crystal & space group & case & method & remark & calculated minimum direct band gap [eV] & observed \\
\hline
TeAsBr & C2/m, No. 12 & same cell size and shape as TeAsI & MGGAC & - & 1.499 & - \\
CaTlO$_{6}$I & P312, No. 149 & - & PBEsol+D3(BJ) & - & 1.900 & - \\
B-type Sc2O3 & C2/m & at 6 GPa & DFT-HSE06 & - & 5.626 & Sc2O3 (cubic, Ia-3) at ambient pressure: band gap = 6.0 eV \\
Sn$_{2}$As$_{2}$Se$_{5}$ & P-3m1, No. 164 & +3% shear, axes [1-100] and [0001] & mTASK & - & 0.534 & - \\
Bi$_{2}$Ge$_{3}$O$_{9}$ & P6$_{3}$/m, No. 176 & (11-20)-plane biaxial strain: -3.6%, cell clamped out of plane & rev-vdW-DF2 & - & 2.947 & - \\
Bi2OS2 & P4/nmm & at 4 GPa & r2SCAN+rVV10 & - & 0.990 & Bi2OS2 (tetragonal layered, CeOBiS2 type, P4/nmm) at ambient pressure: band gap = 0.99 eV (powder, diffuse reflectance) \\
BaCaBiBr & R-3m & - & DD-r2SCANH & - & 3.018 & - \\
ZrTeS$_{2}$ & Pm, No. 6 & - & HSE06+D3(BJ) & doubtful & 0.660 & - \\
titanite-type CaGe$_{2}$O$_{5}$ & C2/c, No. 15 & +3.6% shear, axes [100] and [010] & GLLB-SC & - & 5.206 & - \\
AlBiTe & Pnma & on the lattice of InBiTe & vdW-DF-cx & - & 0.698 & - \\
BaGa$_{2}$Se$_{4}$ & Cccm, No. 66 & biaxially strained by +0.75% in the (010) plane & DFT-PBEsol & - & 1.906 & - \\
Ba$_{2}$PtO$_{2}$F$_{2}$ & I4/mmm, No. 139 & - & DFT-HSE06 & doubtful & 2.210 & - \\